HSE06 hybrid DFT run on MgS2O7 (No. 5) finished: theoretical least direct gap = 7.73 eV, density = 2.32 g/cm³
HSE06 hybrid DFT run on Mg2PbAs2 (No. 164) finished: theoretical least direct gap = 0.88 eV
HSE06 hybrid DFT run on Na2TeCl6 (R-3) finished: theoretical least direct gap = 3.86 eV
HSE06 hybrid DFT run on AuCl (No. 63) finished: theoretical least direct gap = 3.53 eV
HSE06 hybrid DFT run on K2NaGaP2 (Ibam) finished: theoretical least direct gap = 2.26 eV
r²SCAN+rVV10 run on LaAsSe (No. 11) finished: theoretical least direct gap = 0.48 eV
r2SCAN meta-GGA run on wolframite NiWO4 finished: theoretical least direct gap = 2.16 eV [experiment: NiWO4 (P2/c): smallest direct gap 3.0 eV (nanostructure, UV-Vis-NIR absorbance)]
r2SCAN meta-GGA run on Fr2InBr5 (No. 123) finished: theoretical least direct gap = 2.40 eV
HSE06 hybrid DFT run on KF3 (No. 166) finished: theoretical least direct gap = 4.64 eV, density = 1.83 g/cm³
HSE06 hybrid DFT run on Cu3NbPdS4 (No. 23) finished: theoretical least direct gap = 1.82 eV
HSE06 hybrid DFT run on BeV2O6 (No. 15) finished: theoretical least direct gap = 4.25 eV
r²SCAN+U run on FeTiO3 (Pnc2) finished: theoretical least direct gap = 1.21 eV